{"formula": "LiS2Sc", "sg": "P3m1, #156", "xc": "SevenNet-0 (machine-learned potential)", "formation energy [eV/atom]": -1.8}
{"formula": "antifluorite disodium selenide", "case": "under 0.5 GPa pressure", "expt.": "Na2Se (Fm-3m) at ambient pressure: volume 26.31 Å³/atom (diffraction)", "xc": "vdW-DF", "volume [Å³/atom]": 27}
{"formula": "Ba2PCl", "sg": "R-3m", "xc": "PET-OMAD-S (machine-learned potential)", "mean lattice thermal conductivity at 300 K [W/(m K)]": 1.582, "lattice thermal conductivity across the c axis at 300 K [W/(m K)]": 1.966, "lattice thermal conductivity along the c axis at 300 K [W/(m K)]": 0.814, "mean lattice thermal conductivity at 300 K with a single isotope of each element [W/(m K)]": 1.587}
{"formula": "AlB2-type tantalum diboride", "case": "(11-20)-plane biaxial strain: -1%", "xc": "DFT (r2SCAN)", "remark": "without LO-TO splitting", "highest zone-center phonon [cm-1]": 838}
{"formula": "B2 LiMg", "sg": "Pm-3m", "xc": "DFT-PBEsol", "density [g/cm³]": 1.306, "mean distance to the nearest neighbour [Å]": 2.955, "lattice constant a [Å]": 3.412, "mean distance from the Mg site to its 8 nearest neighbours [Å]": 2.955}
{"formula": "cubic zinc(II) selenide", "expt.": "highest zone-centre phonon 205 cm⁻¹ (zinc blende, powder, 300 K, Raman scattering)", "xc": "DFT-PBEsol", "remark": "without LO-TO splitting", "highest zone-center phonon [cm-1]": 210}
{"formula": "rock-salt strontium monoselenide", "sg": "Fm-3m, #225", "expt.": "volume 30.23 Å³/atom (diffraction)", "xc": "DFT-PBEsol", "volume [Å³/atom]": 30}
{"formula": "calcite-type aluminium orthoborate", "expt.": "volume 7.91 Å³/atom (diffraction)", "xc": "PET-OMat-S (machine-learned potential)", "volume [Å³/atom]": 8}
{"formula": "BaS (barium sulphide)", "sg": "Fm-3m, #225", "case": "with the lattice vectors of PbS", "expt.": "unstrained BaS (NaCl type, Fm-3m): zone-centre TO phonon 158 cm⁻¹", "xc": "DFT-PBEsol", "remark": "without LO-TO splitting", "highest zone-center phonon [cm-1]": 210}
{"formula": "CrB-type VB", "sg": "Cmcm", "xc": "DFT-PBEsol", "remark": "without LO-TO splitting", "highest zone-center phonon [cm-1]": 800}
{"formula": "CaO4Zn3", "sg": "P-43m, #215", "xc": "DFT-PBEsol", "formation energy [eV/atom]": -1.8}
{"formula": "D022 tantalum trialuminide", "sg": "I4/mmm, #139", "xc": "DFT-PBE", "density of states within about 0.2 eV of the Fermi level [states/eV per atom]": 0.165, "mean Fermi velocity [10⁵ m/s]": 3.479}